How well do first-principles methods describe Sr2V2O4(SeO3)3 (P21/c)?

### Band gap
| source | value | notes |
|---|---|---|
| hybrid DFT (HSE06) | 3.99 eV | calculated |
| DFT (r2SCAN) | 2.77 eV | calculated |
| lab | 2.96 eV | powder, UV-vis diffuse reflectance |

### Volume
| source | value | notes |
|---|---|---|
| DFT (r2SCAN) | 15.1 Å³/atom | calculated |
| lab | 15.11 Å³/atom | 296 K, diffraction |